- rock-salt ZrN (space group Fm-3m), -2.4% uniaxial strain along [001]: r²SCAN mean atomic volume 11.9 Å^3/atom; vs experiment: unstrained ZrN (Fm-3m): volume = 11.99 Å³/atom (diffraction)
- NiTe (space group R3̄m, #166), -2% uniaxial deformation along [11̄00]: HSE12s+SOC calculated bandgap energy 0.00 eV